Calculated properties

Within PBE, ZrSiC2 (P3m1) is found to have a V/N of 13.5 Å³ per atom.

copper (Cu) (Fm-3m) was studied in revTPSS, where its V/N equals 11.2 Å³ per atom. Experiment gives it a volume of 11.50 Å³/atom (diffraction).

Within r²SCAN, ordered CdS<sub>0.5</sub>Se<sub>0.25</sub>Te<sub>0.25</sub> (Cm) (under biaxial strain of -2% in the (001) plane) is found to have a V/N of 28.1 Å³ per atom.

ilmenite-type MnCoO<sub>3</sub> was studied in PBEsol, where its V/N equals 9.1 Å³ per atom.

ordered Mg<sub>0.625</sub>Zn<sub>0.375</sub>O (R3m) (under biaxial strain of +1% in the (0001) plane) was studied in PBE, where its V/N equals 10.0 Å³ per atom.

Within LDA, Sc4N3F3 (C2) is found to have a V/N of 12.2 Å³ per atom.

NbPbO<sub>3</sub> (Pm-3m) (under biaxial strain of -2.4% in the (001) plane) was studied in PET-OMAD-S (machine-learned potential), where its V/N equals 12.8 Å³ per atom.

Zn5S2Se2Te (R3m) (-0.8% biaxial strain in the (0001) plane) was studied in PET-OMat-S (machine-learned potential), where its V/N equals 23.1 Å³ per atom.

silica (SiO<sub>2</sub>) (I4/mmm) (at 6 GPa) was studied in SevenNet-0 (machine-learned potential), where its V/N equals 17.0 Å³ per atom. Measurements on SiO2 (P3221) at ambient pressure find a volume of 12.56 Å³/atom (298 K, diffraction).

Within PET-OMat-S (machine-learned potential), Zr2VWMn4 (R-3m) is found to have a V/N of 14.3 Å³ per atom.

full-Heusler Co<sub>2</sub>MnGe was studied in PBEsol, where its V/N equals 11.3 Å³ per atom.

RuNi2 (Amm2) was studied in PET-OMat-S (machine-learned potential), where its V/N equals 11.9 Å³ per atom.